Computed values

compound	symmetry	case	functional	remark	result	observed
ZnMgSSe	Pm	chlorine substitutional on selenium (Cl(Se)) (site 4 of 4), 1 in 8	hybrid DFT (HSE06)	doubtful: the run may have ended in a false, metastable or unconverged electronic or spin state	calculated maximum gap around the Fermi energy 1.815 eV; calculated E_gap (HOMO-LUMO) 0.000 eV; net magnetic moment of the simulation cell (spin only) 0.500 Bohr magnetons; largest local magnetic moment (spin contribution) 0.102 Bohr magnetons	-
InAsS4	I-4	cadmium substitutional on indium (Cd(In)), 1 in 5	hybrid DFT (HSE06)	doubtful: the cells may be in different spin or electronic states, so their differences needn't come from the stated change	calculated maximum gap around the Fermi energy 2.807 eV; calculated E_gap (HOMO-LUMO) 0.177 eV; net magnetic moment of the simulation cell (spin only) 0.999 Bohr magnetons; largest local magnetic moment (spin contribution) 0.101 Bohr magnetons	-
LaVO4	P21/c	Ta substituting for V, 1 in 4	DD-r2SCANH	-	calculated maximum gap around the Fermi energy 6.166 eV; calculated E_gap (HOMO-LUMO) 6.166 eV	undoped LaVO4 (monoclinic monazite, P21/c): band gap 3.5 eV (powder)
In5GaP3As3	Pm	-	r2SCAN+rVV10	-	calculated maximum gap around the Fermi energy 0.479 eV; calculated E_gap (HOMO-LUMO) 0.479 eV	-